Simulation summary

## Sn$_2$Mg$_3$O$_5$ (space group Immm, No. 71)
PBE results
volume: 13.4 Å³ per atom

## ordered PtSn$_{0.5}$Si$_{0.5}$ (space group Pmn2$_1$, No. 31), (001) biaxial strain, ε = -2%
PBEsol results
volume: 16.7 Å³ per atom

## Th3Tl5 (space group Cmcm)
PET-OMat-S (machine-learned potential) results
volume: 28.9 Å³ per atom

## Al$_2$GaB$_3$Sb$_6$ (space group P3m1, No. 156)
r2SCAN results
volume: 23.5 Å³ per atom

## TaGaAs$_2$Br$_2$ (space group Pm, No. 6), at 0.5 gigapascals
PBE+D3(BJ) results
volume: 22.6 Å³ per atom

## TiN (titanium mononitride) (space group P6$_3$/mmc, No. 194), -1% strain applied along the [11$\bar{2}$0] axis
GFN1-xTB (tight binding) results
volume: 9.8 Å³ per atom
experiment: unstrained TiN (Fm-3m): volume 9.49 Å³/atom (diffraction)

## CuNiHf$_2$ (space group Amm2, No. 38), (010) biaxial strain, ε = -0.8%
WC results
volume: 15.9 Å³ per atom

## TiAl (titanium aluminide) (space group P$\bar{6}$m2, No. 187), (11$\bar{2}$0) biaxial strain, ε = +0.8%
PET-OMat-S (machine-learned potential) results
volume: 16.7 Å³ per atom

## zinc-blende gallium antimonide, (110) biaxial strain, ε = +0.75%
PBE results
volume: 30.3 Å³ per atom

## stishovite (silicon dioxide) (space group P4$_2$/mnm, No. 136), at 1.5 gigapascals
PET-MAD-S 1.6 (machine-learned potential) results
volume: 7.8 Å³ per atom
experiment: SiO2 (P42/mnm) at ambient pressure: volume 7.75 Å³/atom (diffraction)

## B1 yttrium mononitride, (001) biaxial strain, ε = -0.8%
SCAN results
volume: 14.5 Å³ per atom
experiment: unstrained YN (Fm-3m): volume 14.50 Å³/atom (diffraction)

## WHfEuKO$_6$ (space group F$\bar{4}$3m, No. 216)
SevenNet-0 (machine-learned potential) results
volume: 13.6 Å³ per atom

## Co$_3$W (space group Pmmm, No. 47), ferromagnetic
PBEsol results
volume: 11.4 Å³ per atom
experiment: Co3W (P63/mmc): volume 11.69 Å³/atom (diffraction)

## ordered Si$_{0.5}$Ge$_{0.5}$ (space group P3m1, No. 156), (11$\bar{2}$0) biaxial strain, ε = -1.5%
PBEsol results
volume: 21.0 Å³ per atom

## GeF2 (space group P212121)
PBEsol results
volume: 15.8 Å³ per atom
experiment: volume 16.73 Å³/atom (diffraction)

## LaScO$_3$ (lanthanum scandate) (space group P3m1, No. 156)
MACE-MPA-0 (machine-learned potential) results
volume: 14.3 Å³ per atom
experiment: LaScO3 (Pnma): volume 13.31 Å³/atom (diffraction)